Computed values

r²SCAN+SOC gives BaAg2ZnSi in #44 a volume of 22.6 Å³ per atom. r²SCAN+SOC predicts that lutetium (Lu) in #194 has a volume of 28.8 Å³ per atom. As measured, Lu (P63/mmc) has a volume of 29.50 Å³/atom (diffraction).